compound  space group  system  experiment  method  remark  result
Rb3VSe4  I-42m  -  -  GGA-PBE  -  E_f -0.97 eV per atom
Cs2LiVS4  Fddd  uniaxially strained by +2.4% along [010]  -  LDA  -  hole effective mass (harmonic mean over directions) 1.918 m₀; strain energy 0.887 meV atom⁻¹; tension-positive uniaxial stress 0.435 GPa
ScTaSiGe  Pmc21  -  -  GGA-PBEsol  -  crystal density 8.240 g/cc; mean nearest-neighbour distance 2.565 Å; a-axis lattice constant 3.784 Å; b-axis lattice constant 5.150 Å; lattice constant c 6.755 Å; average nearest-neighbor distance at the 7-coordinate Ta site 2.717 Å
thortveitite-type Mg2As2O7  C2/m  +3% biaxial strain in the (010) plane, other dimensions held  -  GGA-PBE  -  strain energy 15.36 meV atom⁻¹; mean biaxial stress (tension positive) 6.243 GPa
TiSiO4  F-43m  -  -  r²SCAN  -  conduction-band effective mass 3.88 m₀
AlGaPAs  Pmc21  -  -  PBE+D3  -  computed lowest direct bandgap 1.266 eV
PdTe2  Pbca  -  PdTe2 (P-3m1): volume 23.90 Å³/atom (113 K, diffraction)  vdW-DF-cx  -  average volume per atom 24.6 Å^3/atom
HfTaC2  R-3m  -  -  GGA-PBEsol  -  electronic DOS in a window of about ±0.2 eV centered on the Fermi energy 0.278 states/eV per atom; Fermi-surface average of v_F 7.466 10⁵ m/s
MgAlCH  P4/mmm  -  -  SevenNet-l3i5 (machine-learned potential)  without LO-TO splitting  ω_max(Γ) 858 1/cm
Si3C2Ge  Imm2  under biaxial strain of -1.5% in the (001) plane  -  PET-OMat-S (machine-learned potential)  -  strain energy 5.022 meV atom⁻¹; mean biaxial stress (tension positive) -4.003 GPa
Co4HfNbSi4  Cmmm  under biaxial strain of +2.4% in the (010) plane  -  r²SCAN  -  average volume per atom 13.3 Å^3/atom
InAl4BN6  P3m1  -  -  GGA-PBE  doubtful: it includes the strain energy of another functional's geometry  E_f -0.85 eV per atom
HfTi3O8  C2/m  -  -  HSE  -  computed lowest direct bandgap 3.430 eV
LaOs4Bi12  Im-3  -  -  GGA-PBE  -  electronic DOS in a window of about ±0.4 eV centered on the Fermi energy 0.408 states/eV per atom
AuIn2Sb2  P-1  under biaxial strain of +1.5% in the (001) plane  -  LDA  -  electronic DOS in a window of about ±0.2 eV centered on the Fermi energy 0.403 states/eV per atom
NaHSeO4  P21/c  -  -  GGA-PBE  doubtful  hole effective mass (harmonic mean over directions) 7.431 m₀